formula, symmetry, system, method, remark, result, observed
Al3InS6, Cm, +3% biaxial strain in the (001) plane, r²SCAN+D4, without LO-TO splitting, highest Γ-point phonon frequency 507 cm-1, -
ScZrSnC, #186, -, TPSS, -, formation energy from the elements -0.90 eV atom⁻¹, -
InAlAsSb, #17, -, HSEsol, -, calculated lowest direct band-gap energy E_dir 0.854 eV, -
InGaAs2, Cmmm, -, DFT (PBEsol), -, average volume per atom 26.8 A^3/atom, -
Sb2GaN2As, P3m1, -, DFT-LDA, doubtful: the gap is so narrow that the bands may be crossed or inverted, calculated band gap Eg 0.06 eV, -
TiIn3, I4/mmm, -, rev-vdW-DF2, -, formation energy from the elements -0.04 eV atom⁻¹, -
ScAl₃ (scandium trialuminide), #166, -, WC, -, density of states N(E) averaged over approximately EF ± 0.4 eV 0.341 states/eV per atom, -
L12 Mg₃In, #221, -, PET-OMat-S (machine-learned potential), -, average volume per atom 22.6 A^3/atom, -
HfZn₂, #164, -, r²SCAN+SOC, -, average volume per atom 16.4 A^3/atom, HfZn2 (Fd-3m): volume = 16.34 Å³/atom (diffraction)
Pt₃CuAl₂, #156, "+3.6% biaxial strain parallel to (0001), zero out-of-plane strain", r²SCAN+D3(BJ)-ATM, -, density of states N(E) averaged over approximately EF ± 0.2 eV 0.476 states/eV per atom; elastic strain energy 40.84 meV/atom; average in-plane stress (tensile positive) 11.23 GPa, -
Be₂SrAs₂, #164, -, SOGGA, -, average volume per atom 18.6 A^3/atom, -
Ca4NAsTe, Cmcm, -, DFT-LDA, -, formation energy from the elements -1.41 eV atom⁻¹, -
LuInSe2, R3m, +1% biaxial strain in the (0001) plane, PET-MAD-S 1.6 (machine-learned potential), -, softest optical mode frequency at q = 0 (negative if unstable) 41.71 cm-1, -
In5GaP4Sb2, C222, -, HSE06 hybrid DFT, -, cell parameter a 6.037 Å; lattice parameter b 18.12 Å; unit-cell edge length c 6.037 Å; ρ_calc 5.084 g/cm³; average nearest-neighbour interatomic distance 2.549 Å; minimum first-shell coordination distance d_min of In 2.574 Å, -
Rb₂Sb₂STe₂Se, #1, -, optB86b-vdW, -, calculated lowest direct band-gap energy E_dir 1.267 eV, -
La₂Ru₄ZnSn₃, #115, -, PET-OMat-S (machine-learned potential), without LO-TO splitting, highest Γ-point phonon frequency 227 cm-1, -